DFT results

crystal	space group	case	experiment	method	remark	volume [Å³ per atom]
SrAg2Sn2	I4/mmm	-	volume 25.58 Å³/atom (diffraction)	PBEsol	-	24.9
B1 lithium chloride	-	-	volume 17.00 Å³/atom (diffraction)	r²SCAN+rVV10	-	16.3
LaMnSbO6	P-31c	-	-	PBE+U	-	13.6
In4Ga3P7	R3m	-	-	PET-MAD-S 1.6 (machine-learned potential)	-	23.3
AuCuSn2	Pmma	ε_[010] = -3%, uniaxial	-	SevenNet-0 (machine-learned potential)	-	21.4
AlNi	R-3m	-	AlNi (Pm-3m): volume 11.96 Å³/atom (diffraction)	r2SCAN	-	12.2
Si7Ge3Sn4	R3m	at 3 GPa	-	r2SCAN	-	23.5
lithium iron nitride (Li3FeN2)	Ibam	ε_[010] = -0.5%, uniaxial	-	PBEsol	-	8.5
CdZnC4N4S4	I-4	-1.2% uniaxial strain along [001]	-	PBEsol	-	20.2
lanthanum tantalate (LaTaO4)	Cmc21	-	volume 13.70 Å³/atom (diffraction)	PBEsol	-	13.5
Au2ZnSnSe4	Aem2	-	-	PET-OMAD-S (machine-learned potential)	-	25.6
zinc(II) selenide (ZnSe)	P4/nmm	-	ZnSe (F-43m): volume 22.76 Å³/atom (diffraction)	PBEsol+D3(BJ)	-	19.9
CoNi3Ge2Si2	Pm	-2.25% (001) biaxial strain	-	PBE	-	12.6
GeHg2SnO5	P3m1	at 1.5 GPa	-	PBE+D3(BJ)	-	14.3
rutile (titania)	-	at 4.5 GPa	TiO2 (P42/mnm) at ambient pressure: volume 10.40 Å³/atom (diffraction)	MACE-MPA-0 (machine-learned potential)	-	10.4
In2GaAlSb4	R3m	+3% (0001) biaxial strain	-	PBEsol	-	33.1
L10 NiFe	-	ε_[001] = +1%, uniaxial	unstrained NiFe (P4/mmm): volume 11.49 Å³/atom (diffraction)	EAM (force field)	-	11.4
InBTeF4	F-43m	-	-	PET-MAD-S 1.6 (machine-learned potential)	-	15.3
fcc Ca	Fm-3m	-	volume 43.34 Å³/atom (diffraction)	vdW-DF-cx	-	40.7
Ga2SeS	P63mc	-0.5% biaxial strain in the (0001) plane	-	BLYP+D3(BJ)	-	22.8
MnZn3	Pm-3m	-	volume 14.38 Å³/atom (diffraction)	PBEsol	not the ground state	12.9
SbBN2	Cmm2	-	-	rev-vdW-DF2	-	12.7
CuGaW2O8	P2	ε_[001] = -1.2%, uniaxial	-	r²SCAN+D3(BJ)	-	10.6
K2Au4CdS4	Ibam	-	volume 24.60 Å³/atom (diffraction)	PBE	-	26.0